Simulation summary

PBEsol run on ordered MgGe0.5Si0.5N2 (P21, monoclinic), under biaxial strain of -1% in the (010) plane finished: unit-cell edge length a = 5.336 Å, b = 5.105 Å, unit-cell parameter c = 6.485 Å, volumetric mass density = 3.861 g/cc, nearest-neighbor distance averaged over all atoms = 1.845 Å, minimum distance from Si to its nearest neighbors = 1.745 Å
PBEsol run on GeSi5C5Sn (Pm), +2% biaxial strain in the (001) plane finished: cell volume per atom = 12.8 Å3/atom
PET-OMAD-S (machine-learned potential) run on ordered In0.5Ga1.5O3 (R3, rhombohedral), uniaxial [0001] strain of -0.75% finished: cell volume per atom = 10.4 Å3/atom
PBE run on GeSi3 (P-4m2), +1.2% biaxial strain in the (100) plane (remark: without LO-TO splitting) finished: ω_max(Γ) = 472 cm^-1 [measured: Si0.75Ge0.25 (diamond-type random alloy, Fd-3m): highest zone-centre phonon = 502 cm⁻¹ (film, 300 K, Raman scattering)]
PBE+D3 run on BiSbTe3 (P2/m, monoclinic), uniaxial [010] strain of +1% finished: longitudinal stress in uniaxial tension (+) or compression (−) = 0.516 GPa
SevenNet-l3i5+D3(BJ) (machine-learned potential) run on KNaPdF4 (potassium sodium palladium fluoride) (Fmm2, orthorhombic) finished: maximum zone-centre vibrational frequency of the computational cell = 418.6 cm^-1
GFN1-xTB (tight binding) run on ordered WS0.5Se1.5 (P-3m1, trigonal) finished: calculated lowest direct bandgap = 1.131 eV
PBE run on PtInPb (Imma) finished: cell volume per atom = 23.5 Å3/atom
LDA run on CuAu-ordered GaP0.5As0.5 (remark: without LO-TO splitting) finished: ω_max(Γ) = 353 cm^-1
PBE run on C14 NbFe2, [0001]–[1-100] shear strain: +0.75% finished: electronic DOS in a window of about ±0.4 eV centered on the Fermi energy = 1.365 states/eV per atom, DOS spin polarization near E_F = -5.49 %, largest local spin magnetic moment μ_spin = 1.398 μ_B, E(ε) − E(0) = 0.172 meV/atom, τ = 0.578 GPa
PBE run on GaAl2P3 (Cmc21), Cmc21 order with 56% unlike pairs finished: volumetric mass density = 2.873 g/cc, nearest-neighbor distance averaged over all atoms = 2.380 Å, unit-cell edge length a = 3.887 Å, b = 20.17 Å, unit-cell parameter c = 6.386 Å
LDA run on ordered MnSe0.5Te0.5 (P-6m2, hexagonal) (remark: doubtful) finished: electronic DOS in a window of about ±0.2 eV centered on the Fermi energy = 0.152 states/eV per atom